Formula	Space group	System	Theory	Remark	Result	lab value
Co7Pt	P-6m2	-	BEEF-vdW	doubtful: it includes the strain energy of another functional's geometry	formation energy from the elements 0.0 eV/atom	-
Co<sub>4</sub>AgNi	P-6m2, no. 187	-	DFT-PBEsol	-	magnetic moment 1.2 μ_B/atom	-
TiLi	P4/nmm	-	PBEsol+DMFT	-	largest lasting magnetic moment of any d shell in the paramagnetic regime 0.115 μ_B; largest unscreened (instantaneous) d-shell local moment 1.691 μ_B; QP mass enhancement 1.133	-
RbCoBiCl<sub>6</sub>	P312, no. 149	antiferromagnetic order between adjacent (10-11) planes	DFT-HSE06	-	magnetic moment 0.0 μ_B/atom	-
Rb2MgF2I2	I4/mmm	-	SevenNet-0 (machine-learned potential)	without LO-TO splitting	maximum zone-center phonon frequency (no LO-TO splitting) 262 1/cm	-
Pb2ZrO6	P-3m1	-	MACE-MPA-0 (machine-learned potential)	-	frequency of the lowest Γ-point optical mode (negative values denote imaginary frequencies) 75.53 1/cm	-
MoB (molybdenum monoboride)	I4<sub>1</sub>/amd, no. 141	uniaxial [001] strain of -3%	DFT-r2SCAN	-	mean atomic volume 10 Å3/atom	unstrained MoB (I41/amd): volume = 10.23 Å³/atom (diffraction)
ZnV2Se4	C2/m	+1% biaxial strain in the (001) plane	BEEF-vdW	-	density of electronic states g(E) within roughly 0.2 eV on either side of the Fermi level 0.503 states/eV per atom	-
RbKNaAuF<sub>6</sub>	F-43m, no. 216	-	DFT (LDA)	-	density of electronic states g(E) within roughly 0.2 eV on either side of the Fermi level 0.875 states/eV per atom	-
BaTiO<sub>3</sub> (barium titanate)	P2<sub>1</sub>/m, no. 11	-	DFT-HSE06	-	mean atomic volume 19 Å3/atom	BaTiO3 (R3m): volume = 12.84 Å³/atom (diffraction)
PdAu6Al	I4/mmm	-	DFT-PBEsol	without LO-TO splitting	maximum zone-center phonon frequency (no LO-TO splitting) 221 1/cm	-
W<sub>2</sub>Ru<sub>7</sub>Co<sub>3</sub>	Pm, no. 6	-	DFT-PBEsol	-	density 13.40 g/cm³; mean NN distance 2.577 Å; lattice parameter a 4.605 Å; b 2.674 Å; unit-cell edge length c 12.60 Å; angle β between the conventional lattice vectors a and c 90.15 °	-